First-principles data

Within PBEsol, wurtzite AlN in P63mc (-1% biaxial strain in the (0001) plane) is found to have a C33 of 384.7 GPa, a C44 of 107.9 GPa, a ΔE vs. the undeformed cell of 3.094 meV per atom, a mean biaxial stress (tension positive) of -4.739 GPa, a Poisson's ratio from the Hill-averaged bulk and shear moduli of 0.260 and a speed of sound (longitudinal, polycrystalline) of 10.65 km s⁻¹. Experiment gives unstrained AlN (hexagonal, P63mc) a C44 of 118 GPa (single crystal, 298 K). Experiment gives unstrained AlN (wurtzite, P63mc) a C33 of 395 GPa, a Poisson's ratio of 0.239 and a longitudinal speed of sound of 10127 m/s.
β-brass (CuZn) in #221 was studied in PET-OMAD-S (machine-learned potential), where its bulk modulus B0 equals 123 GPa. In the lab, it shows a bulk modulus of 116.2 GPa (from measured elastic constants).
Within PET-OMAD-S (machine-learned potential), antifluorite Na2S in Fm-3m (-2% biaxial strain in the (001) plane) is found to have a V/N of 22.3 Å³ per atom. In experiments on unstrained Na2S (Fm-3m), the volume is 23.39 Å³/atom (diffraction).
the cadmium zirconium oxide CdZrO3 in #148 was studied in PBEsol, where its V/N equals 13.2 Å³ per atom.